DFT results

Ag2Mg2Ca in No. 139
functional: N12
atomic volume: 23.0 Å3/atom

CdZn3O4 in Amm2
functional: HSE
calculated direct band gap: 1.934 eV
expt.: CdZn3O4 (alloy, P63mc): band gap 2.46 eV (film, near-band-edge luminescence)

Ag2BaAs4 in No. 70, in the unit cell of BaAg2P4
functional: r²SCAN
remark: without LO-TO splitting
ω_max(Γ): 247 1/cm

Pb3CaF8 in No. 221
functional: GGA-PBEsol
polycrystalline transverse sound velocity: 1.977 km s⁻¹
θD^el: 261.9 K

VZrC in No. 11
functional: PET-OMat-S (machine-learned potential)
lowest zone-centre optic mode frequency (negative when imaginary): 167.4 1/cm

Ni7Co in No. 225
functional: LDA
E_form: 0.01 eV/atom

LuCaS2 in No. 123
functional: HSE12s
calculated Eg: 0.00 eV

AlRh2La2Si in No. 99
functional: GGA-PBEsol
density of electronic states g(E) within roughly 0.2 eV on either side of the Fermi level: 0.461 states/eV per atom
Voigt–Reuss–Hill shear modulus: 38.55 GPa
modulus of elasticity (Hill average): 98.47 GPa
elastic modulus C11: 156.0 GPa
elastic modulus C12: 69.66 GPa
elastic modulus C13: 40.32 GPa

stannite CdCu2SiTe4 in No. 121
functional: GGA-PBEsol
atomic volume: 27.3 Å3/atom

BeRbP in No. 194
functional: GGA-PBEsol
lowest zone-centre optic mode frequency (negative when imaginary): 58.66 1/cm

In2AlLaO6 in No. 148
functional: optPBE-vdW
E_form: -2.52 eV/atom

half-Heusler PtScSb
functional: r²SCAN
lattice parameter a: 6.357 Å
calculated density: 9.357 g/cc
average distance from each atom to its closest neighbor: 2.752 Å
average distance between Pt and its 8 nearest neighbours: 2.752 Å
expt.: a = 6.312 Å (powder)

Al2CdSeTe3 in No. 1
functional: SG4
electron effective mass: 0.19 m_0

TiLi2Cs2Te4 in No. 21
functional: LDA
remark: doubtful
electron effective mass: 1.68 m_0

Sc4HfCd in P4/mmm
functional: r²SCAN
basal-plane resistivity due to electron-phonon scattering at room temperature: 69.23 μΩ·cm
phonon-induced electrical resistivity in the c direction at room temperature: 221.1 μΩ·cm
EPC constant λ: 0.670
electronic MFP λe (T = 300 K): 1.933 nm

CsTaOI3Br in P1
functional: r²SCAN+D3(BJ)
bulk modulus: 16 GPa